Simulation summary

Q: What does DFT (r2SCAN) give for Ca2Pb3O8 in C2/m, #12 (at 5 GPa)?
A: The cell parameter a is 11.34 Å, the cell length b is 6.548 Å, the unit cell dimension c is 5.483 Å, the mass per unit volume is 7.268 g/cm3, the avg. NN distance rNN is 2.173 Å and the shortest Ca nearest-neighbour distance is 2.289 Å.

Task: estimate the DFT (r2SCAN) result for ordered Si2.5Ge1.5C in R3m, #160.
Answer: cell parameter a 3.579 Å, unit cell dimension c 44.80 Å, mass per unit volume 3.832 g/cm3, avg. NN distance rNN 2.103 Å, shortest Ge nearest-neighbour distance 2.282 Å and maximum first-shell bond length around germanium 2.374 Å

Q: What does DFT (r2SCAN) give for CsCaAt3 in P63/mmc, #194?
A: The cell parameter a is 8.716 Å, the unit cell dimension c is 7.704 Å, the mass per unit volume is 5.260 g/cm3 and the avg. NN distance rNN is 3.446 Å.

Q: What does DFT (r2SCAN) give for HfAl3 in Pm-3m, #221 (at 12 GPa)?
A: The cell parameter a is 3.942 Å, the mass per unit volume is 7.032 g/cm3, the avg. NN distance rNN is 2.788 Å and the average distance from the Hf site to its 12 nearest neighbors is 2.788 Å.
Experimentally, HfAl3 (I4/mmm) at ambient pressure has a density of 6.31 g/cm³ (X-ray).

Task: estimate the DFT (r2SCAN) result for GeSi2 in P-3m1, #164 (at 1.5 GPa).
Answer: cell parameter a 3.874 Å, unit cell dimension c 9.483 Å, mass per unit volume 3.470 g/cm3, avg. NN distance rNN 2.357 Å, shortest Ge nearest-neighbour distance 2.378 Å and maximum first-shell bond length around germanium 2.392 Å

Q: What does DFT (r2SCAN) give for SrZnCdF6 in P312, #149 (+1% biaxial strain in the (0001) plane)?
A: The cell parameter a is 5.618 Å, the unit cell dimension c is 5.073 Å, the mass per unit volume is 4.544 g/cm3, the avg. NN distance rNN is 2.108 Å, the shortest F nearest-neighbour distance is 2.043 Å and the maximum first-shell bond length around fluorine is 2.446 Å.

Task: estimate the DFT (r2SCAN) result for Nb2CSb MAX phase.
Answer: cell parameter a 3.381 Å, unit cell dimension c 12.89 Å, mass per unit volume 8.318 g/cm3 and avg. NN distance rNN 2.400 Å
In experiments on it, a = 3.329, c = 13.21 Å (powder, X-ray diffraction).

Task: estimate the DFT (r2SCAN) result for La2PtAg3 in Pmm2, #25.
Answer: cell parameter a 3.739 Å, cell length b 4.790 Å, unit cell dimension c 8.122 Å, mass per unit volume 9.092 g/cm3, avg. NN distance rNN 2.857 Å and average distance from Ag to its 3 nearest neighbors 2.729 Å